SrCaPb (Pnma): theory against experiment

Volume. Calculations give 36.42 Å³/atom with PET-OMat-S (machine-learned potential), 36.44 Å³/atom with PBE, 33.51 Å³/atom with HSE06+D3, 33.18 Å³/atom with LDA, 34.59 Å³/atom with PBEsol, 35.97 Å³/atom with HSE06, 35.67 Å³/atom with r2SCAN, 34.86 Å³/atom with optB86b-vdW, 35.13 Å³/atom with r2SCAN+rVV10 and 36.82 Å³/atom with SevenNet-0 (machine-learned potential). In the lab it is 35.84 Å³/atom (diffraction).